When the (0001) surface of Mg3Au intermetallic (space group P63/mmc) (12.9-Å-thick slab) is calculated with PBE, the computed E_g is 0.00 eV.
We ran PBEsol on the (010) surface of ordered GeS0.5Te0.5 (space group Cm) (8.0-Å-thick slab) and found that its computed E_g is 0.73 eV.
We ran PBEsol on ordered HfTi2Si0.5Ge0.5O8 (space group I222) and found that its computed E_g is 2.30 eV.
When Ge2BiSbTe4Se (space group Cm) is calculated with PBEsol, the computed E_g is 0.00 eV.
We ran LDA on the (110) surface of SnSi2 (space group I41/amd) (8.7 Å film) and found that its computed E_g is 0.00 eV.
When a (311) surface slab of Sr (approx. thickness 8 Å, Cs instead of the outermost Sr) is calculated with PBE, the computed E_g is 0.00 eV.
We ran PBE+D3 on InGaAlAs3 (indium gallium aluminum arsenide) (space group Cm) and found that its computed E_g is 0.44 eV.
When the (100) surface of ordered AlP0.8As0.2 (space group Imm2) (7.8-Å-thick slab) is calculated with HSE06@PBE, the computed E_g is 2.14 eV.
When the (100) surface of delta-ZnCl2 (9.6-Å-thick slab) is calculated with PBE0@PBE, the computed E_g is 5.55 eV.
When Sc3AlGa4S12 (scandium aluminum gallium sulfide) (space group R3) is calculated with HSE06, the computed E_g is 2.15 eV.
We ran HSE06@PBE on the (100) surface of Al2SeS (space group Pmn21) (9.4 Å film) and found that its computed E_g is 1.73 eV.
We ran r2SCAN+D3(BJ) on NbWSe4 (niobium tungsten selenide) (space group Cm) and found that its computed E_g is 0.00 eV.
When the (11-20) surface of NaBeAs (space group P63/mmc) (7.6 Å film) is calculated with PBEsol, the computed E_g is 1.59 eV.
We ran r2SCAN0 on Sc4AlGaN6 (space group C2/m) and found that its computed E_g is 2.79 eV.
We ran PBE on the (11-20) surface of hexagonal ZnTe (space group P63mc) (6.5-Å-thick slab) and found that its computed E_g is 2.06 eV. Measurements on ZnTe (P63mc) find an optical gap of 3.13 eV (nanostructure, 1.5 nm, (11-20) face, UV-Vis absorption).
We ran PBE on the (110) surface of ordered Mg0.5Zn0.5Te (space group Pmc21) (11.6-Å-thick slab) and found that its computed E_g is 1.96 eV.